[HSE06 hybrid DFT] Cu₂Te₂S (#12), (001) biaxial strain, ε_∥ = +3%, ε_⊥ = 0: calculated band gap = 0.00 eV
[DD-PBE0] zinc-blende CdS (F-43m), +1% biaxial strain in the (110) plane, other dimensions held: calculated band gap = 2.02 eV; vs lab value: unstrained CdS (sphalerite, F-43m): band gap = 2.42 eV (298 K)
[HSE06 hybrid DFT] NbNi₆Si (#187), keeping the NbNi₆Ga lattice: calculated band gap = 0.00 eV
[DD-r2SCANH] In₂AlGaS₄ (#8), (010) biaxial strain, ε_∥ = +1%, ε_⊥ = 0: calculated band gap = 1.95 eV
[r2SCAN meta-GGA] NaGeCl₃ (#161), (0001) biaxial strain, ε_∥ = +2.25%, ε_⊥ = 0: calculated band gap = 4.42 eV
[HSE06 hybrid DFT] Zn₆S₂TeSe₃ (#1), +1.5% strain along [001], no Poisson relaxation: calculated band gap = 2.37 eV
[r2SCAN meta-GGA] Ti4Ru4C3N (I4mm): calculated band gap = 0.00 eV
[r2SCAN meta-GGA] lead monoxide (#194), keeping the BaO lattice (remark: doubtful: the gap is so narrow that the bands may be crossed or inverted): calculated band gap = 0.07 eV; vs lab value: unstrained PbO (phase not stated): band gap = 2.8 eV
[HSE06 hybrid DFT] In₂AlP₂As (#156): calculated band gap = 1.82 eV
[DFT-LDA] CaPtPb2O6 (Cmmm), +1.5% uniaxial strain along [100]: calculated band gap = 0.00 eV
[DFT (PBEsol)] RbK₃Na₄S₄ (#107): calculated band gap = 2.42 eV
[HSE06 hybrid DFT] MgZnO₂ (#160), +3.6% biaxial strain parallel to (10-10): calculated band gap = 2.99 eV; vs lab value: MgZnO2 (alloy, P63mc): band gap = 4.5 eV (film)